Calculations on cubic aluminium antimonide (uniaxially strained by -1.6% along [110]) with PBE (remark: without LO-TO splitting) yield a maximum zone-center phonon frequency (no LO-TO splitting) of 309 1/cm. Measurements on unstrained AlSb (F-43m) find a highest zone-centre phonon of 319 cm⁻¹ (infrared reststrahlen reflectivity).
Calculations on zirconium disulphide in P21/c (uniaxially strained by +0.75% along [001]) with PBEsol yield a conduction-band effective mass of 0.54 m_0.
Calculations on ideal beta-cristobalite germanium(IV) oxide with PBEsol (remark: without LO-TO splitting) yield a maximum zone-center phonon frequency (no LO-TO splitting) of 1084 1/cm. When GeO2 (rutile, P42/mnm) is measured, the highest zone-centre phonon is 870 cm⁻¹ (B2g Raman).
With HSE06@PBE, we obtain for CsTlAs2F12 in P-1 a computed minimum direct energy gap of 6.526 eV.
Calculations on a 2D slab of stannic selenide with HSEsol yield a computed bandgap of 1.4 eV.
With PBEsol, we obtain for CoPtAl5 in Cm a cell volume per atom of 14 Å³ per atom.
With PBEsol, we obtain for SrBiO2I in Cmcm (-0.5% biaxial strain in the (010) plane) a cell volume per atom of 22 Å³ per atom. Experimentally, unstrained SrBiO2I (Cmcm) has a volume of 22.80 Å³/atom (diffraction).
With GW (G0W0@PBE), we obtain for rock-salt rubidium hydride (ε_biax = +0.75% in the (001) plane) a computed minimum direct energy gap of 5.123 eV. In the lab, unstrained RbH (Fm-3m) shows a band gap of 4.91 eV (powder, optical transmission).
Calculations on LaInO3 in Pm-3m with SevenNet-0+D3(BJ) (machine-learned potential) yield a formation energy per atom of -2.3 eV per atom.
Calculations on MgTe in P63mc (at 4.5 GPa) with PBE yield an orientationally averaged effective hole mass (harmonic average) of 0.470 m_0.
Calculations on PbMgS2 in R3m (at a pressure of 1.5 GPa) with LDA yield a conduction-band effective mass of 0.49 m_0.
Calculations on Li2CrF6 in P42/mnm with PET-OMat-S (machine-learned potential) (remark: without LO-TO splitting) yield a maximum zone-center phonon frequency (no LO-TO splitting) of 679 1/cm.
Calculations on Ge3C in P3m1 with PBE yield a bulk elastic modulus of 85 GPa.
Calculations on wurtzite Si0.5Ge0.5 in P63mc (ε_biax = +1.2% in the (0001) plane) with Tersoff (force field) yield a total energy per atom referenced to zero strain of 3.766 meV atom⁻¹ and a ⟨σ_∥⟩ (tension positive) of 2.322 GPa.
Calculations on IrRhCu6 in P-6m2 with PET-OMAD-S (machine-learned potential) yield a bulk elastic modulus of 191 GPa.
With PBEsol, we obtain for Pb2Si in Imm2 an average DOS within approximately ±0.2 eV of the Fermi level of 0.187 states/eV per atom.
Calculations on Y2ScAlN4 in R-3m with PBE yield a formation energy per atom of -1.6 eV per atom.
With r2SCAN, we obtain for CaCu5-type LaCo5 a magnetization M of 1.3 Bohr magnetons per atom. As measured, LaCo5 (P6/mmm) has a net moment of 1.41 μB/atom (at 4.2 K, by magnetisation measurements).
Calculations on magnesium titanium trioxide in R-3 (keeping the MgSiO3 lattice) with HSE06+D3(BJ) yield a computed minimum direct energy gap of 5.637 eV. In experiments on unstrained MgTiO3 (geikielite, R-3), the band gap is 3.7 eV.
Calculations on TiZn in P-6m2 with MACE-MPA-0 (machine-learned potential) yield a formation energy per atom of 0.0 eV per atom.
With r2SCAN, we obtain for BaPbTi2O6 in Cm (on the lattice of BaPbZr2O6) a mean nearest-neighbor separation of 1.983 Å and a mean distance between the titanium site and the 6 closest atoms of 2.121 Å.
With LDA, we obtain for a sheet of GeSSe (+2.4% uniaxial strain in its plane, at right angles to a shortest lattice vector) a wavenumber of the lowest-lying optical phonon at the Brillouin zone centre (negative if imaginary) of 125.7 1/cm.
With PBEsol, we obtain for GeSb2Se4 in I-4m2 a formation energy per atom of -0.2 eV per atom.
Calculations on Hf2AlB2 in Cmmm with SevenNet-l3i5 (machine-learned potential) yield a cell volume per atom of 13 Å³ per atom.